First-principles data

SSe3Sn2 in Pmn21, no. 31 / r2SCAN (remark: doubtful: it includes the strain energy of another functional's geometry) / formation energy per atom -0.45 eV per atom
BaNi2P2 in I4/mmm, no. 139 / r2SCAN / lowest optical-branch frequency at the BZ center (negative for an imaginary mode) 96.76 1/cm
Hg2S5Zn3 in R3m, no. 160 / PBE0 (remark: without LO-TO splitting) / ω_max(Γ) 337 1/cm
MgPbSSe in I41md, no. 109 / PBEsol / formation energy per atom -0.87 eV per atom
delta-tungsten monocarbide, -1.5% isotropic strain within the (11-20) plane / r2SCAN / volume per atom 10.2 Å^3/atom; vs expt.: unstrained WC (P-6m2): volume = 10.38 Å³/atom (300 K, diffraction)
AlKTe2 in I4/mcm, no. 140 / SG4 / calculated band gap 1.61 eV
NaSrSeCl in R3m / LDA / formation energy per atom -1.94 eV per atom
Ge3La2Ni in Pmm2, no. 25 / BEEF-vdW / formation energy per atom -0.76 eV per atom
CN2TiV2 in Cm, no. 8 / PBEsol / intrinsic resistivity at 300 K 66.5 μΩ·cm
InOSr3 in Pm-3m, no. 221, at the lattice parameters of Ba3InO / PBEsol / density of states within about 0.2 eV of the Fermi energy 0.864 states/eV per atom / unscreened plasma energy averaged over polarisation directions 2.898 eV / (ρλ)_avg over directions 22.37 10⁻¹⁶ Ω m²
NaSTl in P4/nmm, no. 129 / MACE-MPA-0 (machine-learned potential) (remark: doubtful: it includes the strain energy of another functional's geometry) / formation energy per atom -0.65 eV per atom
cadmium aluminum sulfide in P-42m, no. 111 / HSE06 / calculated band gap 3.44 eV; vs expt.: CdAl2S4 (I-4): band gap = 3.94 eV (single crystal, 85 K, transmittance and reflectance)
Mg5SSe3Te in R3m, no. 160 / r²SCAN+rVV10 / reciprocal of the direction-averaged inverse hole effective mass 0.516 m0
B4V3Zr in Pmm2, no. 25 / PET-OMat-S (machine-learned potential) (remark: without LO-TO splitting) / ω_max(Γ) 850 1/cm
Cu3PSe4 in P-43m / PBEsol / Voigt-Reuss-Hill Poisson ratio ν_VRH 0.355 / aggregate compressional wave velocity V_P 4.357 km/s / S-wave velocity of the polycrystalline material 2.067 km/s / Debye temperature derived from elastic moduli 254.2 K
As3AuO8 in C2/m, no. 12 / SevenNet-0 (machine-learned potential) (remark: without LO-TO splitting) / ω_max(Γ) 865 1/cm
CrCu5 in P4/mmm / MACE-MPA-0 (machine-learned potential) (remark: not the ground state) / formation energy per atom 0.13 eV per atom
Cs2O4PbZn2 in C2/m, no. 12 / PBEsol (remark: without LO-TO splitting) / ω_max(Γ) 475 1/cm
chalcopyrite magnesium silicon arsenide in I-42d, no. 122, at 1 gigapascals / PET-MAD-S 1.6 (machine-learned potential) / volume per atom 23.1 Å^3/atom
VMo3Ga2C2 in P3m1 / SevenNet-l3i5 (machine-learned potential) (remark: without LO-TO splitting) / ω_max(Γ) 555 1/cm
SrCa2Ga2As4 in C2/m / r2SCAN (remark: without LO-TO splitting) / ω_max(Γ) 257 1/cm
Ta in Im-3m, -1% biaxial strain in the (111) plane / PBEsol / ρλ figure of merit for basal-plane transport 4.113 10⁻¹⁶ Ω m² / ρλ figure of merit for c-axis transport 4.035 10⁻¹⁶ Ω m² / elastic strain energy 3.000 meV per atom / direction-averaged in-plane stress σ_ip (positive for tension) -2.944 GPa
Al2GaInO6 in R-3, no. 148, uniaxial [0001] strain of +1%, laterally clamped / PBEsol / elastic strain energy 0.896 meV per atom / stress along the uniaxial loading direction (positive for tension) 2.697 GPa
Al4S2Se3 in C2/m, no. 12 / LDA / volume per atom 18.9 Å^3/atom